{"formula": "Li2Ag4ZnPb", "sg": "R-3m", "case": "-1.2% biaxial strain in the (0001) plane", "xc": "GGA-PBE", "volume [Å³ per atom]": 18}
{"formula": "ordered Ga0.8Al0.2Sb", "sg": "I-4m2, #119", "xc": "PET-MAD-S 1.6 (machine-learned potential)", "volume [Å³ per atom]": 29}
{"formula": "HfW2NbO8", "sg": "P2/m, #10", "xc": "r²SCAN", "volume [Å³ per atom]": 12}
{"formula": "B4N2AsP", "sg": "P1", "case": "-1% uniaxial strain along [001]", "xc": "GGA-PBE", "volume [Å³ per atom]": 10}
{"formula": "niobium phosphide", "sg": "P6_3/mmc, #194", "case": "initially wurtzite", "xc": "DFT-LDA", "volume [Å³ per atom]": 18}
{"formula": "GaAl2P3", "sg": "P3m1, #156", "case": "(11-20) in-plane biaxial strain of -0.5%", "xc": "GGA-PBEsol", "volume [Å³ per atom]": 20}
{"formula": "fcc hafnium", "xc": "rSCAN", "volume [Å³ per atom]": 22, "experiment": "Hf (P63/mmc): volume 22.35 Å³/atom (diffraction)"}
{"formula": "β-copper pyrophosphate", "case": "P = 12 GPa", "xc": "GGA-PBE", "remark": "doubtful", "volume [Å³ per atom]": 10, "experiment": "Cu2P2O7 (C2/m) at ambient pressure: volume 10.91 Å³/atom (diffraction)"}